Simulation summary

PtNi4Cu5 intermetallic (space group P4/mmm) | MACE-MPA-0 (machine-learned potential) | E_f 0.04 eV atom⁻¹
KTaO3 (space group Pm-3m), started as R3c | MACE-MPA-0 (machine-learned potential) | E_f -2.82 eV atom⁻¹ [measured: formation enthalpy = -1408 kJ/mol (perovskite, powder, calorimetry)]
Nb4SeTe7 (space group Pm) | MACE-MPA-0 (machine-learned potential) (remark: doubtful: it includes the strain energy of another functional's geometry) | E_f -0.49 eV atom⁻¹
Re3N2S3 (space group P-62m) | PET-OMAD-S (machine-learned potential) | E_f 0.55 eV atom⁻¹
gamma-Nb4N3 | DFT-LDA (remark: doubtful: it includes the strain energy of another functional's geometry) | E_f -1.38 eV atom⁻¹
Ge2GaSbTe5 (space group Cm) | rSCAN (remark: doubtful: it includes the strain energy of another functional's geometry) | E_f -0.07 eV atom⁻¹
PtPdSi (space group I-4m2) | DFT (PBEsol) | E_f -0.72 eV atom⁻¹
Nb4S3Te5 (space group Pm) | rev-vdW-DF2 | E_f -0.70 eV atom⁻¹
NbSeS (space group P-6m2) | PBE+D3(BJ) | E_f -1.01 eV atom⁻¹
tantalum disilicide (TaSi2) (space group Fm-3m) | DFT (PBEsol) | E_f 0.40 eV atom⁻¹ [measured: TaSi2 (hexagonal, P6222): formation enthalpy = -119.2 kJ/mol]
MgCuO2 (space group Cmme) | DFT (r2SCAN) | E_f -1.86 eV atom⁻¹
NbTiAl10 intermetallic (space group P312) | DFT (PBEsol) | E_f -0.20 eV atom⁻¹
hafnium niobium aluminum carbide HfNb3Al2C2 (space group P3m1) | r²SCAN+rVV10 (remark: doubtful: it includes the strain energy of another functional's geometry) | E_f -0.68 eV atom⁻¹
Na4Au2CS (space group Amm2) | PBE+D3(BJ) | E_f -0.17 eV atom⁻¹
ErCo2Ni3In (space group Pnma) | DFT (PBE) | E_f -0.26 eV atom⁻¹
Cr4MoCAs4 (space group P3m1) | DFT (PBE) | E_f 0.02 eV atom⁻¹